willemite-II Si3N4 (space group I-43d), +1% uniaxial strain along [111] by PBEsol => a-axis lattice constant 6.469 angstrom, crystal density 3.443 g cm⁻³, mean nearest-neighbor separation 1.748 angstrom, shortest bond length from N to its first coordination sphere 1.747 angstrom, distance from nitrogen to the furthest atom in its first coordination sphere 1.754 angstrom, mean lateral strain ε_lat -0.182 % [experiment: unstrained Si3N4 (phase not stated): density 3.18 g/cm³ (ceramic, >99% pure)]
Pd₇Ni₆Hg₆Al₇ (space group No. 148) by PBE => a-axis lattice constant 16.10 angstrom, unit-cell parameter c 5.352 angstrom
Y₂C₂N₄O (space group No. 15) by PBE => a-axis lattice constant 12.86 angstrom, unit cell dimension b 5.916 angstrom, unit-cell parameter c 5.873 angstrom, crystal density 4.196 g cm⁻³, mean nearest-neighbor separation 1.587 angstrom, conventional-cell β 104.0 degrees
orthorhombic LaInO₃, uniaxial strain ∥ [010]: +1.5% by PBE => a-axis lattice constant 5.982 angstrom, unit cell dimension b 8.471 angstrom, unit-cell parameter c 5.745 angstrom, crystal density 6.883 g cm⁻³, mean nearest-neighbor separation 2.234 angstrom, shortest bond length from O to its first coordination sphere 2.182 angstrom [experiment: LaInO3 (Pnma): a = 5.938, b = 8.214, c = 5.723 Å (295 K, X-ray diffraction, on the paper's own axes)]